Relaxed structures from a DFT study of Rh on Ti's site in TiO2 (P42/mnm)

They can include metastable forms and reference structures, such as a clean host or a free molecule. Learned potentials proposed many of the starting structures, and made any amorphous part.

A periodic cell (O52RhTi25, charge -1), relaxed in DD-RSH-CAM:
78
Lattice="9.1927 0 -2.9531 0 4.5963 -8.8593 4.5963 9.1927 0" pbc="T T T"
O 8.27 5.52 -10.26
Ti 6.904 6.88 -10.342
O 10.083 8.302 -10.333
O 8.309 10.077 -10.336
Ti 11.501 11.492 -10.346
O 10.081 12.901 -10.331
Ti 4.605 4.6 -8.855
Ti 9.193 4.593 -8.906
O 1.433 6.025 -8.858
O 5.994 6.012 -8.851
O 10.605 6.007 -8.859
O 3.193 7.785 -8.858
O 7.78 7.794 -8.851
Ti 9.193 9.196 -8.864
O 6.003 10.605 -8.858
O 10.596 10.598 -8.856
O 7.78 12.383 -8.858
O 12.378 12.38 -8.863
Ti 4.604 9.186 -8.846
O 5.484 3.71 -7.386
O 3.706 5.483 -7.377
O 8.3 5.493 -7.373
Ti 2.289 6.886 -7.382
Ti 6.909 6.894 -7.383
O 5.488 8.305 -7.384
O 10.085 8.301 -7.381
O 3.71 10.082 -7.381
O 8.306 10.078 -7.381
O 12.899 10.088 -7.395
Ti 6.89 11.499 -7.376
Ti 11.504 11.477 -7.393
O 0.924 3.672 -7.307
O 3.203 3.182 -5.896
O 7.778 3.195 -5.919
Ti 4.603 4.591 -5.901
Ti 9.193 4.603 -5.929
O 6.006 6.003 -5.905
O 10.6 6.002 -5.912
O 3.194 7.787 -5.899
O 7.786 7.785 -5.906
Ti 4.597 9.188 -5.883
Ti 9.196 9.2 -5.909
O 6.015 10.593 -5.892
O 10.591 10.607 -5.915
O 12.87 10.117 -4.506
Ti 2.293 2.309 -4.423
Ti 6.907 2.289 -4.434
O 0.894 3.702 -4.418
O 5.487 3.71 -4.431
O 10.083 3.706 -4.429
O 3.707 5.489 -4.43
O 8.306 5.483 -4.428
Ti 2.303 6.894 -4.429
Ti 6.886 6.897 -4.43
Ti 11.503 6.898 -4.43
O 5.493 8.296 -4.438
O 10.087 8.306 -4.435
O 8.308 10.08 -4.424
O 6.013 1.405 -2.953
O 3.196 3.19 -2.955
O 7.791 3.184 -2.955
Ti 9.19 4.599 -2.965
O 6.013 5.994 -2.959
O 10.601 6.003 -2.954
O 3.189 7.781 -2.954
O 7.8 7.777 -2.961
O 12.36 7.763 -2.953
Ti 9.186 9.186 -2.956
O 1.415 1.409 -2.949
Ti 4.602 4.591 -2.948
Ti 4.606 9.193 -2.904
O 5.523 8.269 -1.551
O 3.712 0.888 -1.481
Ti 2.293 2.299 -1.467
O 5.483 3.712 -1.475
O 3.71 5.487 -1.48
Ti 6.89 6.9 -1.47
Rh 0.001 0 0

A periodic cell (O52RhTi25, charge -2, net moment 1 μB), relaxed in DD-RSH-CAM with forces of up to 0.13 eV/Å left:
78
Lattice="9.1927 0 -2.9531 0 4.5963 -8.8593 4.5963 9.1927 0" pbc="T T T"
Ti 11.486 11.469 -10.363
Ti 6.898 6.876 -10.345
O 10.084 8.297 -10.325
O 8.301 10.061 -10.334
O 10.07 12.892 -10.325
O 8.251 5.534 -10.237
Rh 0.003 4.596 -8.859
Ti 4.614 4.6 -8.853
Ti 9.197 4.597 -8.948
O 10.616 6.011 -8.86
O 1.532 6.116 -8.858
O 3.241 7.842 -8.856
Ti 9.203 9.191 -8.868
O 6.016 10.616 -8.855
O 7.791 12.385 -8.859
O 12.364 12.37 -8.865
O 5.978 6.019 -8.847
O 7.769 7.794 -8.846
Ti 4.616 9.195 -8.837
O 10.577 10.578 -8.834
O 5.485 3.713 -7.388
O 3.718 5.495 -7.373
O 8.294 5.487 -7.376
Ti 2.311 6.901 -7.394
Ti 6.923 6.894 -7.383
O 5.497 8.319 -7.377
O 10.082 8.289 -7.377
O 3.71 10.087 -7.369
O 8.301 10.068 -7.378
O 12.905 10.097 -7.391
Ti 6.894 11.497 -7.364
Ti 11.519 11.477 -7.405
O 0.941 3.655 -7.283
O 3.218 3.183 -5.893
O 7.762 3.198 -5.923
Ti 4.597 4.585 -5.9
Ti 9.197 4.609 -5.946
O 6.006 6.008 -5.904
O 10.583 5.981 -5.934
O 3.211 7.807 -5.877
O 7.787 7.78 -5.907
Ti 4.596 9.18 -5.866
Ti 9.199 9.204 -5.913
O 6.032 10.591 -5.888
O 10.575 10.605 -5.919
O 12.853 10.134 -4.528
Ti 2.276 2.311 -4.408
Ti 6.901 2.291 -4.448
O 0.888 3.692 -4.42
O 5.492 3.72 -4.433
O 10.084 3.702 -4.442
O 3.712 5.499 -4.435
O 8.296 5.47 -4.434
Ti 2.302 6.893 -4.429
Ti 6.872 6.895 -4.429
Ti 11.483 6.887 -4.417
O 5.5 8.301 -4.435
O 10.076 8.294 -4.439
O 8.309 10.075 -4.424
O 6.002 1.403 -2.953
O 3.217 3.211 -2.978
O 7.778 3.171 -2.956
Ti 9.177 4.592 -2.975
O 10.552 5.946 -2.956
O 6.024 5.994 -2.965
O 12.262 7.673 -2.954
O 3.178 7.778 -2.952
O 7.815 7.769 -2.964
Ti 9.179 9.187 -2.958
O 1.429 1.419 -2.946
Ti 4.591 4.596 -2.943
Ti 4.598 9.191 -2.864
O 5.542 8.254 -1.574
O 3.723 0.896 -1.486
Ti 2.307 2.32 -1.45
O 5.493 3.727 -1.478
O 3.708 5.492 -1.487
Ti 6.895 6.909 -1.466

A periodic cell (O52RhTi25, charge -3), relaxed in DD-RSH-CAM with forces of up to 0.11 eV/Å left:
78
Lattice="9.1927 0 -2.9531 0 4.5963 -8.8593 4.5963 9.1927 0" pbc="T T T"
Ti 6.902 6.871 -10.354
Ti 11.505 11.469 -10.392
O 10.071 8.293 -10.33
O 8.298 10.068 -10.331
O 10.076 12.894 -10.335
O 8.26 5.531 -10.249
Rh 0.003 4.596 -8.859
Ti 4.622 4.589 -8.861
Ti 9.21 4.603 -8.93
O 1.459 6.045 -8.859
O 5.984 6.012 -8.85
Ti 9.216 9.197 -8.87
O 6.015 10.616 -8.854
O 7.795 12.387 -8.86
O 10.607 6 -8.843
O 7.771 7.793 -8.849
O 3.235 7.852 -8.841
Ti 4.622 9.185 -8.844
O 10.571 10.579 -8.822
O 12.385 12.392 -8.847
O 5.488 3.712 -7.387
O 3.717 5.486 -7.382
O 8.292 5.489 -7.372
Ti 2.295 6.877 -7.439
Ti 6.927 6.9 -7.382
O 5.505 8.309 -7.378
O 10.08 8.292 -7.376
O 3.718 10.09 -7.375
O 8.301 10.069 -7.374
O 12.904 10.096 -7.4
Ti 11.532 11.489 -7.436
O 0.938 3.663 -7.296
Ti 6.891 11.484 -7.348
O 3.216 3.19 -5.9
O 7.763 3.19 -5.917
Ti 4.583 4.576 -5.904
Ti 9.22 4.635 -5.937
O 6.003 6.01 -5.906
O 10.579 5.979 -5.94
O 3.214 7.809 -5.871
O 7.79 7.779 -5.906
Ti 4.573 9.154 -5.875
Ti 9.212 9.212 -5.905
O 6.03 10.598 -5.895
O 10.577 10.598 -5.912
Ti 6.903 2.304 -4.464
O 12.856 10.124 -4.515
Ti 2.262 2.3 -4.376
O 0.89 3.693 -4.412
O 5.493 3.719 -4.437
O 10.075 3.699 -4.437
O 3.712 5.497 -4.436
O 8.289 5.478 -4.433
Ti 2.301 6.894 -4.429
Ti 6.867 6.889 -4.43
Ti 11.499 6.911 -4.372
O 5.501 8.3 -4.44
O 10.078 8.301 -4.429
O 8.305 10.077 -4.424
O 1.409 1.397 -2.964
O 5.998 1.401 -2.952
O 3.222 3.209 -2.989
O 7.778 3.172 -2.958
Ti 9.172 4.603 -2.966
O 10.558 5.936 -2.971
O 6.022 5.995 -2.962
O 12.336 7.744 -2.952
O 3.186 7.789 -2.969
O 7.809 7.776 -2.961
Ti 9.172 9.199 -2.951
Ti 4.577 4.591 -2.943
Ti 4.585 9.185 -2.882
O 5.533 8.257 -1.563
O 3.717 0.894 -1.478
O 5.494 3.721 -1.481
O 3.723 5.494 -1.482
Ti 6.892 6.917 -1.458
Ti 2.288 2.32 -1.42

A periodic cell (O52RhTi25, charge -3), relaxed in DD-RSH-CAM with forces of up to 0.20 eV/Å left:
78
Lattice="9.1927 0 -2.9531 0 4.5963 -8.8593 4.5963 9.1927 0" pbc="T T T"
Ti 6.898 6.88 -10.353
O 8.254 5.503 -10.26
O 10.082 8.321 -10.324
O 8.313 10.089 -10.334
Ti 11.501 11.483 -10.344
O 10.071 12.911 -10.33
Rh 0.002 4.597 -8.859
Ti 4.618 4.598 -8.859
Ti 9.197 4.591 -8.908
O 7.773 7.785 -8.856
Ti 9.221 9.212 -8.866
O 6.013 10.612 -8.866
O 7.785 12.389 -8.858
O 1.405 6.003 -8.764
O 5.989 6.01 -8.849
O 10.603 6.006 -8.844
O 3.231 7.826 -8.768
Ti 4.59 9.166 -8.837
O 10.559 10.568 -8.765
O 12.411 12.418 -8.767
O 5.485 3.713 -7.384
O 3.717 5.488 -7.372
O 8.302 5.507 -7.366
Ti 2.284 6.871 -7.432
Ti 6.933 6.904 -7.379
O 5.509 8.307 -7.377
O 10.074 8.29 -7.37
O 3.737 10.079 -7.373
O 8.289 10.066 -7.37
O 12.895 10.079 -7.398
Ti 6.886 11.473 -7.351
Ti 11.528 11.492 -7.427
O 0.908 3.658 -7.306
O 3.211 3.191 -5.924
O 7.774 3.194 -5.905
Ti 4.584 4.574 -5.91
Ti 9.223 4.632 -5.928
O 6.008 6.006 -5.908
O 10.591 5.987 -5.937
O 3.202 7.801 -5.874
O 7.785 7.781 -5.903
Ti 4.571 9.157 -5.885
Ti 9.211 9.214 -5.898
O 6.02 10.594 -5.906
O 10.583 10.597 -5.888
Ti 6.908 2.314 -4.46
O 12.886 10.13 -4.506
Ti 2.266 2.297 -4.384
O 0.899 3.709 -4.414
O 5.506 3.721 -4.442
O 10.056 3.71 -4.438
O 3.718 5.5 -4.441
O 8.286 5.48 -4.434
Ti 2.301 6.894 -4.429
Ti 6.861 6.884 -4.433
Ti 11.511 6.916 -4.38
O 5.492 8.281 -4.446
O 10.078 8.299 -4.439
O 8.308 10.076 -4.427
O 1.382 1.37 -3.045
O 6.008 1.399 -2.953
O 3.235 3.221 -3.046
Ti 9.203 4.622 -2.972
O 6.02 6.004 -2.955
O 10.563 5.962 -3.043
O 3.19 7.782 -2.968
O 7.804 7.779 -2.962
O 12.389 7.785 -3.047
Ti 9.175 9.19 -2.954
O 7.78 3.176 -2.946
Ti 4.572 4.576 -2.949
Ti 4.598 9.197 -2.903
O 5.539 8.285 -1.551
O 3.722 0.877 -1.482
Ti 2.293 2.306 -1.468
O 5.479 3.7 -1.477
O 3.713 5.465 -1.488
Ti 6.896 6.908 -1.458

A periodic cell (O52RhTi25, charge +3, net moment 2 μB), relaxed in HSE06 with forces of up to 0.31 eV/Å left:
78
Lattice="9.1927 0 -2.9531 0 4.5963 -8.8593 4.5963 9.1927 0" pbc="T T T"
O 8.303 5.477 -10.352
Ti 6.765 7.032 -10.349
O 10.107 8.262 -10.346
O 8.33 10.049 -10.328
Ti 11.465 11.497 -10.293
O 10.066 12.901 -10.342
Ti 4.604 4.644 -8.872
O 1.331 5.932 -8.855
O 6.012 5.995 -8.87
O 10.596 5.982 -8.877
O 3.17 7.772 -8.869
O 7.811 7.76 -8.872
Ti 4.523 9.259 -8.864
O 6.002 10.6 -8.875
O 10.611 10.6 -8.853
O 7.789 12.374 -8.875
O 12.398 12.424 -8.896
Ti 9.25 9.066 -8.842
Rh 4.585 13.761 -8.845
Ti 9.238 4.586 -8.668
O 0.888 3.704 -7.404
O 5.488 3.708 -7.389
O 3.69 5.492 -7.405
O 8.306 5.483 -7.35
Ti 6.871 6.896 -7.377
O 5.491 8.3 -7.401
O 10.101 8.279 -7.372
O 3.697 10.086 -7.39
O 8.322 10.053 -7.402
O 12.896 10.117 -7.42
Ti 7.038 11.389 -7.436
Ti 11.427 11.521 -7.379
Ti 11.477 6.846 -7.303
Ti 2.431 6.948 -7.28
Ti 4.67 9.197 -5.964
O 3.181 3.187 -5.935
O 7.78 3.194 -5.895
Ti 4.616 4.569 -5.9
O 5.996 6.008 -5.91
O 10.6 6.003 -5.896
O 3.207 7.788 -5.889
O 7.784 7.788 -5.907
Ti 9.223 9.188 -5.864
O 5.998 10.608 -5.939
O 10.599 10.598 -5.916
Ti 9.108 4.583 -5.8
Ti 2.308 2.258 -4.485
O 12.88 10.085 -4.459
Ti 6.911 2.269 -4.394
O 0.895 3.687 -4.395
O 5.479 3.722 -4.433
O 10.086 3.674 -4.41
O 3.702 5.492 -4.441
O 8.3 5.484 -4.397
Ti 11.484 6.899 -4.408
Ti 6.868 6.971 -4.447
O 5.485 8.323 -4.447
O 10.07 8.303 -4.421
O 8.295 10.087 -4.443
Ti 4.503 9.313 -3.064
O 3.194 3.197 -2.984
Ti 9.253 4.579 -2.952
Ti 4.636 4.684 -3.001
O 12.377 7.795 -2.96
O 1.414 1.386 -2.949
O 5.989 1.413 -2.939
O 7.788 3.177 -2.939
O 5.989 6.021 -2.943
O 10.605 6.004 -2.944
O 3.209 7.787 -2.939
O 7.768 7.797 -2.942
Ti 9.185 9.176 -2.934
Ti 2.393 2.384 -1.59
O 3.676 0.901 -1.461
O 5.465 3.73 -1.482
O 3.687 5.496 -1.478
Ti 7.036 6.76 -1.473
O 5.482 8.281 -1.458

A periodic cell (O52RhTi25, charge +3, net moment 4 μB), relaxed in DD-RSH-CAM:
78
Lattice="9.1927 0 -2.9531 0 4.5963 -8.8593 4.5963 9.1927 0" pbc="T T T"
Rh 13.754 13.753 -11.785
Ti 6.864 6.94 -10.361
O 8.292 5.466 -10.336
O 10.107 8.253 -10.347
O 8.348 10.036 -10.334
Ti 11.479 11.497 -10.279
O 10.068 12.901 -10.332
Ti 4.644 4.628 -8.884
O 6.003 6.001 -8.862
O 3.176 7.761 -8.87
O 7.806 7.766 -8.863
Ti 4.594 9.181 -8.895
O 6.029 10.583 -8.88
O 7.79 12.366 -8.878
Ti 9.218 4.614 -8.843
O 1.344 5.93 -8.838
O 10.621 6.021 -8.828
Ti 9.219 9.091 -8.813
O 10.606 10.587 -8.84
O 12.365 12.379 -8.844
O 0.877 3.689 -7.386
O 5.469 3.714 -7.365
O 3.678 5.496 -7.398
O 8.309 5.468 -7.381
Ti 6.896 6.872 -7.379
O 5.493 8.297 -7.402
O 10.095 8.3 -7.358
O 3.713 10.072 -7.399
O 8.313 10.07 -7.392
O 12.909 10.091 -7.404
Ti 6.948 11.467 -7.446
Ti 11.442 11.509 -7.388
Ti 11.457 6.862 -7.306
Ti 2.409 6.996 -7.258
Ti 4.65 9.239 -6.015
O 3.174 3.196 -5.912
O 7.785 3.173 -5.882
Ti 9.129 4.539 -5.913
Ti 4.539 4.636 -5.947
O 6.004 6.007 -5.909
O 10.614 6.013 -5.889
O 3.213 7.808 -5.881
O 7.789 7.772 -5.905
Ti 9.193 9.233 -5.88
O 6.008 10.598 -5.929
O 10.601 10.603 -5.876
Ti 2.276 2.299 -4.494
Ti 6.964 6.876 -4.464
O 5.5 8.307 -4.455
Ti 6.719 2.449 -4.404
O 0.88 3.695 -4.438
O 10.096 3.67 -4.422
O 5.454 3.754 -4.434
O 3.704 5.523 -4.423
O 8.314 5.465 -4.426
Ti 11.448 6.915 -4.395
O 10.066 8.307 -4.414
O 8.286 10.083 -4.431
O 8.287 0.869 -4.332
Ti 4.61 9.198 -3.171
O 5.979 1.431 -2.955
O 3.188 3.196 -2.992
O 7.782 3.177 -2.964
Ti 9.285 4.551 -2.978
Ti 9.167 9.18 -2.954
O 1.39 1.384 -2.922
Ti 4.612 4.747 -2.948
O 6.002 6.024 -2.934
O 10.604 5.995 -2.945
O 3.224 7.827 -2.884
O 7.782 7.778 -2.941
O 12.36 7.772 -2.921
Ti 2.414 2.375 -1.599
O 3.683 0.893 -1.458
O 5.485 3.714 -1.494
O 3.703 5.487 -1.47
Ti 7.081 6.734 -1.473
O 5.469 8.288 -1.381
